{"compound": "CuGaF₄", "space_group": "Cmmm, No. 65", "method": "SevenNet-l3i5 (machine-learned potential)", "atomic volume [Å³/atom]": 12.8}
{"compound": "B2AlP2As", "space_group": "P3m1", "system": "-1.2% uniaxial strain along [0001]", "method": "PBEsol", "elastic strain energy [meV atom⁻¹]": 1.958, "stress along the uniaxial loading direction (positive for tension) [GPa]": -3.457}
{"compound": "ordered Sn₀.₂₅Si₀.₇₅", "space_group": "R3m, No. 160", "method": "PET-OMat-S (machine-learned potential)", "minimum optical phonon frequency ω_min at the Γ point (imaginary modes negative) [cm⁻¹]": 74.77}
{"compound": "rutile SnO₂", "space_group": "P4₂/mnm, No. 136", "system": "under uniaxial strain of +1% in the [100] direction", "method": "PBEsol", "average electron effective mass [m₀]": 0.18, "experiment": "unstrained SnO2 (P42/mnm): electron mass 0.3 m_e (density-of-states)"}
{"compound": "Zn2NiO3", "space_group": "P-3m1", "method": "HSE06", "maximum atom-resolved spin moment [μ_B]": 1.706}
{"compound": "CrGeTe3", "space_group": "R-3", "system": "on the lattice of CrSiTe3", "method": "LDA", "magnetization M [μB per atom]": 0.60, "experiment": "unstrained CrGeTe3 (layered van der Waals honeycomb, R-3): saturation moment per atom 0.6 μB (single crystal, 2 K, isothermal magnetization)"}
{"compound": "SnTi₃O₈", "space_group": "P3m1, No. 156", "method": "LDA", "atomic volume [Å³/atom]": 24.9}
{"compound": "cubic LaAlO3", "space_group": "Pm-3m", "system": "+2% biaxial strain in the (111) plane, other dimensions held", "method": "PBE", "elastic strain energy [meV atom⁻¹]": 12.39, "average in-plane stress (tensile positive) [GPa]": 8.779}
{"compound": "NaInO₂", "space_group": "R3̄m, No. 166", "system": "under biaxial strain of +1.6% in the (0001) plane", "method": "PBEsol", "atomic volume [Å³/atom]": 12.7}
{"compound": "CrMnPSb", "space_group": "P3m1, No. 156", "system": "in the unit cell of CrMnPAs", "method": "PBEsol", "nearest-neighbor distance averaged over all atoms [Å]": 2.337, "average Sb-site bond length (6 nearest neighbors) [Å]": 2.496}
{"compound": "cubic perovskite SrTaO₃", "space_group": "Pm3̄m, No. 221", "method": "PBEsol", "minimum optical phonon frequency ω_min at the Γ point (imaginary modes negative) [cm⁻¹]": 84.13}
{"compound": "ordered Si₀.₅Ge₀.₅", "space_group": "P6̄m2, No. 187", "method": "SCAN", "atomic volume [Å³/atom]": 21.1}